Calculated properties

GGA-PBEsol run on MnRuSi₂ (P2₁) finished: magnetic moment = 0.2 μ_B/atom
CHGNet 0.3.0 (machine-learned potential) run on WC-type niobium nitride, applied [11̄00]–[0001] shear of +0.75% finished: strain energy per atom = 0.132 meV atom⁻¹, stress in shear = 0.466 GPa
PET-OMat-S (machine-learned potential) run on CeRhIn (P6̄2m), under biaxial strain of -1.5% in the (0001) plane finished: atomic volume = 22 Å³/atom
N12 run on orthorhombic inverse perovskite Ca₃SiO (Pnma) (remark: doubtful) finished: atomic volume = 20 Å³/atom; vs measured: volume 20.98 Å³/atom (diffraction)